Simulation summary

r²SCAN+U gives Cr3B7O13I boracite a mean phonon frequency (Cr) of 224 cm-1, a mean phonon frequency (B) of 840 cm-1, a mean phonon frequency (O) of 608 cm-1 and a mean phonon frequency (I) of 98 cm-1.
r²SCAN+rVV10 gives triclinic ScPSe2S2 (No. 2) (calculated at 300 K) a median speed (heat carriers along the best direction) of 1.9 km/s and a median lifetime (heat carriers along the best direction) of 12 ps.
PBEsol + SOC predicts that Ni2ZrSb (P63/mmc) has a phonon-limited resistivity at 300 K of 53.0 μΩ cm.
r²SCAN + SOC predicts that electron carriers in rhombohedral gallium(III) fluoride (GaF3) (No. 167) has a Seebeck coefficient at 300 K (doping 1e+18 per cm³) of -407 μV/K, a Seebeck coefficient at 300 K (doping 1e+19 per cm³) of -216 μV/K and a Seebeck coefficient at 300 K (doping 1e+20 per cm³) of -70 μV/K.
r²SCAN gives cubic niobium iron antimonide (NbFeSb) (No. 216) (calculated at 300 K) a lattice thermal conductivity of 31 W/(m K), an isotopically pure lattice thermal conductivity of 31 W/(m K), a lattice thermal conductivity in 100 nm grains of 18 W/(m K), a lattice thermal diffusivity of 14 mm²/s, an isochoric heat capacity of 2.19 MJ/(m³ K) and a heat capacity weighted anharmonic linewidth percent of frequency of 0.48. When it is measured, the thermal conductivity is 17 W/(m K) (polycrystal, 295 K).
r²SCAN+rVV10 predicts that orthorhombic ordered BaSe0.5S0.5 (No. 59) (calculated at 600 K) has a lattice thermal conductivity (a) of 2.6 W/(m K), a lattice thermal conductivity (b) of 2.7 W/(m K) and a lattice thermal conductivity (c) of 2.4 W/(m K).
r²SCAN predicts that Li4RuH6 (R-3c) has a formation energy of -0.49 eV per atom.
HSE06 + SOC gives electron carriers in monoclinic SnSrGeO5 (No. 15) a highest power factor over relaxation time (300 K) of 2.4 ×10¹⁰ W/(m K² s), a highest power factor over relaxation time (600 K) of 6.8 ×10¹⁰ W/(m K² s) and a highest power factor over relaxation time (900 K) of 12 ×10¹⁰ W/(m K² s).